Simulation summary

ordered CuAl₅Te₀.₂₅S₇.₇₅ (P1) was studied in HSE06, where its calculated minimum direct band gap equals 2.74 eV and its calculated fundamental gap including spin–orbit effects equals 2.72 eV.

Within r²SCAN, TlTiTaO₅ (Pnma) is found to have a calculated minimum direct band gap of 3.09 eV and a calculated fundamental gap including spin–orbit effects of 3.08 eV.

Within HSE06, vanadium(II) fluoride (VF₂) (Pnma) is found to have a calculated minimum direct band gap of 3.61 eV.

cadmium hafnate (CdHfO₃) (R-3) was studied in HSE06, where its calculated minimum direct band gap equals 4.75 eV.

Within HSE06, Lu₁₅IrO₂₄ (R-3) is found to have a calculated minimum direct band gap of 3.57 eV and a calculated fundamental gap including spin–orbit effects of 3.18 eV.

Within HSE06, (NH₄)₃RbSn₄Cl₁₂ (P1) is found to have a calculated minimum direct band gap of 4.03 eV and a calculated fundamental gap including spin–orbit effects of 3.86 eV.

Sr2CaMoO6 (P21/c) was studied in HSE06, where its calculated minimum direct band gap equals 3.83 eV. In the lab, it shows an optical gap of 2.7 eV (at room temperature, from the onset of optical absorption).

Na4TeO5 (P-1) was studied in HSE06, where its calculated minimum direct band gap equals 4.24 eV and its calculated fundamental gap including spin–orbit effects equals 4.09 eV.

Within HSE06, ZnB₆N₆ (Cm) is found to have a calculated minimum direct band gap of 2.43 eV.

InAlBr4 (Pnna) was studied in HSE06, where its calculated minimum direct band gap equals 4.50 eV and its calculated fundamental gap including spin–orbit effects equals 4.40 eV.

Within HSE06, PdAlGe₂Ir₂Te₃ (P2₁/c) is found to have a calculated minimum direct band gap of 1.08 eV.

Within HSE06, In3AlO6 (Pnma) is found to have a calculated minimum direct band gap of 3.01 eV and a calculated fundamental gap including spin–orbit effects of 2.91 eV.

La₂Ga₄O₉ (Pnma) was studied in r2SCANh, where its calculated minimum direct band gap equals 4.42 eV and its calculated density equals 6.01 g/cc.

Within HSE06, Cs₂MgI₂Br₂ (I4/mmm) is found to have a calculated minimum direct band gap of 4.36 eV.

AgAl₂PSeS (C2) was studied in HSE06, where its calculated minimum direct band gap equals 2.78 eV and its calculated density equals 3.81 g/cc.

KVTeO6 (P-31c) was studied in HSE06, where its calculated minimum direct band gap equals 3.21 eV and its calculated fundamental gap including spin–orbit effects equals 3.03 eV.

SiSe (Cmc21) was studied in HSE06, where its calculated minimum direct band gap equals 1.76 eV and its calculated fundamental gap including spin–orbit effects equals 1.75 eV.

Within HSE06, Y₄N₂Po₃ (C2/m) is found to have a calculated minimum direct band gap of 1.22 eV and a calculated fundamental gap including spin–orbit effects of 0.24 eV.

ThMo6Se8 (R-3) was studied in HSE06, where its calculated minimum direct band gap equals 1.37 eV.

Within HSE06, Zn₄Be₂As₃N₉ (Cmc2₁) is found to have a calculated minimum direct band gap of 3.78 eV, a calculated fundamental gap including spin–orbit effects of 3.78 eV, a calculated density of 5.54 g/cc and a signed distance to the hull of all other phases (positive above) of 128 meV/atom.

cubic hafnium tungstate was studied in HSE06, where its calculated minimum direct band gap equals 5.59 eV, its calculated density equals 5.80 g/cc and its signed distance to the hull of all other phases (positive above) equals 5 meV/atom.

Within HSE06, Cs₁₂Ag₅BiCuV₅Te₂₀Se₄ (F222) is found to have a calculated minimum direct band gap of 0.77 eV and a calculated fundamental gap including spin–orbit effects of 0.73 eV.

Within HSE06, CH₃NH₃TlGe₂Cl₆ (P1) is found to have a calculated minimum direct band gap of 3.04 eV.

Within HSE06+D3, TlBi3In7SbS18 (Pm) is found to have a calculated minimum direct band gap of 2.36 eV, a calculated density of 5.72 g/cc and a signed distance to the hull of all other phases (positive above) of 19 meV/atom.

ErBiS3 (Pnma) was studied in HSE06 (remark: 4f levels left out), where its calculated minimum direct band gap equals 2.90 eV and its calculated fundamental gap including spin–orbit effects equals 2.22 eV.

Within r2SCAN+U, Zn4FeAlO7 (P2/m) is found to have a calculated minimum direct band gap of 2.04 eV.

Within HSE06, ordered Cs₂In₁.₅Al₀.₅SiP₄ (C2) is found to have a calculated minimum direct band gap of 2.33 eV.

Within HSE06, RbLaZnTe₃ (Cmcm) is found to have a calculated minimum direct band gap of 2.29 eV.

anti-CdCl2-type caesium oxide was studied in HSE06+D3, where its calculated minimum direct band gap equals 2.67 eV, its calculated fundamental gap including spin–orbit effects equals 2.07 eV, its calculated density equals 4.68 g/cc and its signed distance to the hull of all other phases (positive above) equals 24 meV/atom. In experiments on it, the smallest direct gap is 2.2 eV (powder, 4.2 K, optical absorption), the band gap is 2.0 eV and the density is 4.68 g/cm³.

Within HSE06, Ba3La4O9 (R3) is found to have a calculated minimum direct band gap of 4.40 eV, a calculated density of 5.87 g/cc and a signed distance to the hull of all other phases (positive above) of 47 meV/atom.

wolframite-type indium tantalate was studied in r2SCANh, where its calculated minimum direct band gap equals 5.37 eV and its calculated density equals 8.30 g/cc.

Zn2Sn2Sb3As (C2) was studied in HSE06, where its calculated minimum direct band gap equals 0.46 eV.